Calculated properties

With HSE06@PBE, we obtain for a sheet of BiAsN2F2 in C2/c (2 layers) a computed band gap of 3.3 eV. With rev-vdW-DF2, we obtain for a sheet of ScInSb4Se8Br2 a computed band gap of 1.1 eV. Calculations on ScAl3O6 in R3 with r2SCAN meta-GGA yield a computed band gap of 5.8 eV. With HSE06@PBE, we obtain for a two-dimensional crystal of Mo2S3Te a computed band gap of 2.1 eV. Calculations on FeGeRuZn in I4/mmm, no. 139 with DFT-LDA yield a computed band gap of 0.0 eV. With PBEsol+D3(BJ), we obtain for HgS4Zn3 (010) in Cm, no. 8 (film thickness 3.9 Å) a computed band gap of 2.7 eV. Calculations on AlLuNiRe (110) in F-43m, no. 216 (film thickness 4.4 Å) with DFT (PBEsol) yield a computed band gap of 0.0 eV. With DFT (PBEsol), we obtain for the (110) surface of In2O3 in C2/m (12.7 Å film) a computed band gap of 1.0 eV. As measured, bulk In2O3 (cubic, Ia-3) has a band gap of 2.8 eV (direct). With DFT (PBEsol), we obtain for the (11-20) surface of Y2CoAgBi2 in R3m (4.6 Å film) (remark: doubtful: the gap is so narrow that the bands may be crossed or inverted) a computed band gap of 0.1 eV. Calculations on MoNbS3Se in Cm, no. 8 with PBE+D3(BJ) yield a computed band gap of 0.0 eV. Calculations on a sheet of ZrSeTe in P3m1 (3 layers) with PBE+SOC yield a computed band gap of 0.0 eV. With r²SCAN+D3(BJ), we obtain for a sheet of 4H-CdI2 in P63mc (2 layers) a computed band gap of 2.8 eV. In experiments on bulk CdI2 (P63mc), the band gap is 3.47 eV (an indirect gap, at an unstated temperature, from the absorption edge).